DFT results

crystal & symmetry & system & lab value & theory & remark & average volume per atom [A^3/atom] \\
\hline
NaLiSn4As4 & P2/m & - & - & PET-OMAD-S (machine-learned potential) & - & 24.2 \\
In2AuBi & F-43m & - & - & r²SCAN & - & 25.4 \\
Ge3Sn & R3m & uniaxial [11-20] strain of -3% & - & SevenNet-l3i5 (machine-learned potential) & - & 26.1 \\
TaNbIr2 & P4/mmm & - & - & PBEsol & - & 15.6 \\
HfO2 & Pca21 & - & HfO2 (P21/c): volume 11.53 Å³/atom (diffraction) & PBE & - & 11.3 \\
ZrTiSn2S8 & P2/m & (001)-plane biaxial strain: -0.8% & - & PBE+D3(BJ) & - & 21.2 \\
BaNiSnTe4 & I-4 & (001)-plane biaxial strain: -0.75% & - & PBE & - & 31.9 \\
Pt2Mo-type VNi2 & - & uniaxial [010] strain of -2% & unstrained VNi2 (Immm): volume 11.57 Å³/atom (diffraction) & MEAM (force field) & doubtful: it relaxed to a cell whose proportions differ from the given one's by over 8% & 12.0 \\
wurtzite GaN & - & - & volume 11.52 Å³/atom (diffraction) & PBE+D3(BJ) & - & 11.7 \\
K2Ge2Se5 & C2/c & - & K2Ge2Se5 (P21/m): volume 32.08 Å³/atom (diffraction) & PET-OMat-S (machine-learned potential) & doubtful: it relaxed to a cell whose proportions differ from the given one's by over 8% & 35.4 \\
Li2H6SeSO10 & P1 & +1.6% biaxial strain in the (010) plane & - & r2SCAN+D3(BJ)-ATM & doubtful: this method may have relaxed the cell to another structure than the given one & 9.6 \\
pyrite-type SnO2 & Pa-3 & +2% biaxial strain in the (111) plane & unstrained SnO2 (P42/mnm): volume 11.92 Å³/atom (diffraction) & PBE & - & 11.8 \\